DFT results

formula & space group & system & method & remark & result & expt. \\
\hline
MgCdZn4O6 & P2/m & - & DFT-r2SCAN & doubtful & reciprocal of the direction-averaged inverse hole effective mass 0.740 m₀ & - \\
NiVAlO4 & Imma, no. 74 & - & DFT-r2SCAN & - & maximum local spin moment 1.770 μB & - \\
B-Nb2O5 & C2/c, no. 15 & - & DFT-PBE & - & unit-cell edge length a 12.88 angstrom; lattice constant b 4.941 angstrom; lattice constant c 5.636 angstrom; mass density 5.067 g/cm3; angle between the a and c axes of the conventional cell 103.7 degrees & a = 12.73 Å (crystal structure determination, on the paper's own axes), density 5.29 g/cm³ (B, X-ray) \\
NbSiC2 & P-4m2, no. 115 & - & SevenNet-l3i5 (machine-learned potential) & - & elastic tensor component C44 29.99 GPa & - \\
6H-SiC & P63mc, no. 186 & initial structure: P63mc, variant 2 & DFT-PBE & - & energy difference ΔE with respect to the R3m phase -0.15 meV per atom & - \\
Ca4CSeI2 & C2/m & - & HSE06@PBE & - & theoretical direct band gap 1.819 eV & - \\
cubic SrTiO3 & - & Pmmm prior to relaxation & DFT-PBE & doubtful: it includes the strain energy of another functional's geometry & formation energy per atom -3.11 eV per atom & formation enthalpy -1671 kJ/mol, or -3.463 eV/atom (298 K, Kubaschewski's thermochemical tables) \\
α-LiGaO2 & - & - & WC & doubtful & reciprocal of the direction-averaged inverse hole effective mass 1.510 m₀ & - \\
TaSe2 & - & 2D sheet, uniaxial strain of -1% in the sheet plane, transverse to the shortest primitive vector & PET-MAD-S 1.6 (machine-learned potential) & - & E_strain 0.689 meV per atom; uniaxial stress (tension positive) -0.662 N/m & - \\
Al3P2As & I-4m2, no. 119 & - & DFT-r2SCAN & - & Debye temperature from elastic constants 500.4 K & - \\
TiSiC2 & P3m1, no. 156 & under 12 GPa pressure & PET-MAD-S 1.6 (machine-learned potential) & - & mean atomic volume 11.0 Å³ per atom & - \\
L21 VFe2Al & - & - & DFT-r2SCAN & - & frequency of the lowest Γ-point optical mode (negative values denote imaginary frequencies) 256.5 1/cm & - \\
Hf2TiCN2 & Imm2, no. 44 & - & DFT-PBEsol & - & formation energy per atom -1.66 eV per atom & - \\
ilmenite-type MnSnO3 & R-3 & at 9 GPa & rigid-ion Morse (force field) & - & mean atomic volume 11.5 Å³ per atom & MnSnO3 (R-3) at ambient pressure: volume 12.02 Å³/atom (diffraction) \\
Fe9CoPd2 & P4/mmm, no. 123 & - & AM05 & - & magnetization M 2.23 μ_B/atom & - \\
C15 YRh2 & - & ε_biax = -2.25% in the (001) plane, all other strains zero & DFT-PBEsol & - & theoretical band-gap energy 0.00 eV & - \\
CdCuO2 & P3m1, no. 156 & - & DFT-PBEsol & - & magnetization M 0.16 μ_B/atom & - \\
ordered Cd0.5Hg0.5Br2 & P-4m2, no. 115 & - & PBE+D3 & - & theoretical direct band gap 1.736 eV & - \\
fluorite-type CoSi2 & - & - & WC & - & mean atomic volume 12.6 Å³ per atom & volume 12.87 Å³/atom (diffraction) \\
CsNO & Amm2, no. 38 & - & DFT-PBEsol & - & frequency of the lowest Γ-point optical mode (negative values denote imaginary frequencies) 101.3 1/cm & - \\
LaB12Pb & P4/mmm, no. 123 & ε_biax = +2% in the (001) plane, all other strains zero & DFT-PBEsol & - & electronic density of states near the Fermi level (within about 0.4 eV) 0.103 states/eV per atom; E_strain 11.30 meV per atom; average in-plane stress (σxx + σyy)/2 (tensile > 0) 8.583 GPa & - \\
TiWAgCu2 & I4mm, no. 107 & - & DFT-PBEsol & - & formation energy per atom 0.21 eV per atom & - \\
ScPtCu4 & F-43m, no. 216 & - & DFT (LDA) & - & mean atomic volume 12.8 Å³ per atom & - \\
FeGa2 & P4/mmm, no. 123 & in the FeSi2 lattice & DFT-r2SCAN & - & electronic density of states near the Fermi level (within about 0.2 eV) 0.488 states/eV per atom; ⟨vF⟩ 4.566 10⁵ m/s; spin polarization near the Fermi level -39.51 %; maximum local spin moment 0.919 μB & - \\
ordered Mg0.5Zn0.25Cd0.25O & P-4m2, no. 115 & ε = +2% along [110], all other strain components zero & PBE+D3 & - & effective mass of electrons 0.24 m₀ & - \\
SiO2 & Fddd, no. 70 & +1% uniaxial deformation along [100] & DFT (LDA) & - & theoretical band-gap energy 5.46 eV & unstrained SiO2 (hexagonal, P3121): band gap 8.9 eV (direct) \\
MgO & P42/mnm, no. 136 & in the ZnO lattice & PET-OMat-S (machine-learned potential) & - & elastic tensor component C44 46.27 GPa; isotropic Poisson ratio (VRH) 0.313 & unstrained MgO (Fm-3m): Poisson's ratio 0.18 (295 K, Voigt-Reuss-Hill average of measured elastic constants) \\
Ba4Co6MoO16 & Fmm2, no. 42 & - & PBE+U & - & formation energy per atom -2.06 eV per atom & - \\
In2GaP3 & Imm2, no. 44 & +1.6% uniaxial deformation along [010] & DFT-PBEsol & without LO-TO splitting & highest optical phonon frequency at Γ 354 1/cm & - \\
NaTaO2S & P4/mmm, no. 123 & - & DFT-PBEsol & - & frequency of the lowest Γ-point optical mode (negative values denote imaginary frequencies) -133.5 1/cm & - \\
Ca4Mn2Fe7O17 & P1, no. 1 & - & PBE+U & - & theoretical lowest unoccupied minus highest occupied band energy on the Brillouin-zone sampling grid (can exceed the band gap, 0 if smaller than 0.1 eV) 0.00 eV & - \\
NbSe2 & - & sheet & DFT-PBE & - & unit-cell edge length a 3.482 angstrom; average nearest-neighbour interatomic distance 2.615 angstrom; distance between the outermost atomic planes 3.344 angstrom; shortest Se–neighbor distance in the first coordination shell 2.615 angstrom; longest Se bond length in the first coordination shell 2.615 angstrom & - \\